Calculations on CrF12K4Pt [R-3m] (+0.5% biaxial strain in the (0001) plane) with HSEsol yield a calculated electronic band gap of 0.00 eV.
Calculations on Ta3Mn2FeC [Fd-3m] with DFT-PBE yield a calculated k-mesh bandgap (can be wider than the actual bandgap, values under 0.1 eV given as 0) of 0.00 eV.
With SCAN, we obtain for α-GeTe [R3m] (+2.4% uniaxial strain along [0001]) an atomic volume of 26.9 Å³ per atom. Experiment gives unstrained GeTe (Fm-3m) a volume of 26.81 Å³/atom (diffraction).
With DFT-PBEsol, we obtain for AuNi3 [Pm-3m] an enthalpy of formation of 0.09 eV per atom.
Calculations on tin dioxide (SnO2) [C2/c] with DFT-PBEsol yield a mean bond length between the Sn site and its 4 nearest neighbours of 1.997 Å.
Calculations on Al10NbW [P312] with DFT-PBE yield a calculated density of 4.759 g/cc, a mean distance to the closest neighbouring atom of 2.774 Å, a lattice constant a of 4.951 Å, a lattice parameter c of 8.983 Å and a mean bond length between the Nb site and its 12 nearest neighbours of 2.832 Å.
Calculations on CuO2Tl [R-3m] with DFT (r2SCAN) (remark: doubtful) yield a D(E) averaged from about 0.2 eV below to about 0.2 eV above E_F of 0.208 states/eV per atom.
Calculations on Mg2CdZnO4 [P4mm] with SevenNet-l3i5 (machine-learned potential) yield an enthalpy of formation of -1.86 eV per atom.
Calculations on Cr2N3Nb [Immm] with MACE-MPA-0 (machine-learned potential) yield a wavenumber of the lowest-lying optical phonon at the Brillouin zone centre (negative if imaginary) of -63.53 cm⁻¹.
With MACE-MPA-0 (machine-learned potential), we obtain for Zr2HfSiO8 [Cmmm] (remark: without LO-TO splitting) an ω_max(Γ) of 779 cm⁻¹.
Calculations on PbSSeSn [Pm] (-0.75% uniaxial strain along [010]) with TPSS (remark: doubtful: the k-points may have missed a band edge, or a crossing of bands) yield a hole conductivity effective mass (directional harmonic mean) of 0.375 m_e.
With DFT-PBEsol, we obtain for C6Nb3Ta2Ti [Pm] an atomic volume of 10.8 Å³ per atom.
Calculations on Ga4Mn [Im-3m] (+3.6% biaxial strain in the (001) plane, other dimensions held) with DFT-PBE yield a net spin moment of 0.00 Bohr magnetons per atom.
Calculations on GaIn2P3 [P3m1] with PET-MAD-S 1.6 (machine-learned potential) yield an enthalpy of formation of -0.39 eV per atom.
Calculations on CrSBr [Pmmn] (spins alternating (110) planes) with DFT (LDA) yield a net spin moment of 0.00 Bohr magnetons per atom. Experiment gives CrSBr (orthorhombic layered van der Waals, Pmmn) a saturation moment per atom of 0.9167 μB (single crystal, in a saturating field, magnetization).
Calculations on ordered WS1.5Se0.5 [P3m1] (+1% biaxial strain in the (0001) plane) with PBE+D3(BJ) yield a strain energy per atom of 3.129 meV per atom and a mean in-plane normal stress in the tension-positive convention of 2.736 GPa.
With DFT-PBEsol, we obtain for cubic vanadium nitride an enthalpy of formation of -1.21 eV per atom. Experiment gives it a formation enthalpy of -218 kJ/mol, or -1.13 eV/atom (face centred cubic).
With PBE+D3(BJ), we obtain for As2Te3 [C2/m] an atomic volume of 27.5 Å³ per atom. In experiments on it, the volume is 28.35 Å³/atom (300 K, diffraction).
With SCAN, we obtain for a freestanding sheet of potassium iodide (KI) an E_vac − E_CBM of 1.24 eV.
With DFT (LDA), we obtain for Br2MoN2Nb [P-6m2] a D(E) averaged from about 0.2 eV below to about 0.2 eV above E_F of 0.882 states/eV per atom.
With GW (G₀W₀@PBE), we obtain for ordered WS1.25Se0.75 [Cm] (Cm order with 45% unlike pairs) a calculated smallest valence-to-conduction band gap at the same k-point of 1.461 eV.
Calculations on HfN3TiV [P3m1] with PET-OMAD-S (machine-learned potential) yield a C44 of 185.1 GPa, a Poisson's ratio (Voigt–Reuss–Hill average) of 0.271, a longitudinal wave speed c_L in a polycrystal of 7.026 km s⁻¹, a transverse acoustic velocity v_T in polycrystalline form of 3.940 km s⁻¹ and a Debye temperature (elastic) of 611.1 K.
With PET-OMat-S (machine-learned potential), we obtain for ordered Sc0.6In0.4N [I4/mmm] (-1% biaxial strain in the (001) plane) a strain energy per atom of 2.558 meV per atom and a mean in-plane normal stress in the tension-positive convention of -3.477 GPa.
Calculations on Cl4InLi [R-3m] (at 6 GPa) with DFT-PBEsol yield a lattice constant a of 4.882 Å, a lattice parameter c of 16.71 Å, a calculated density of 3.807 g/cc, a mean distance to the closest neighbouring atom of 2.341 Å, a d_min(Cl–first shell) of 2.319 Å and a longest Cl–X distance (X = first-shell neighbor) of 2.364 Å.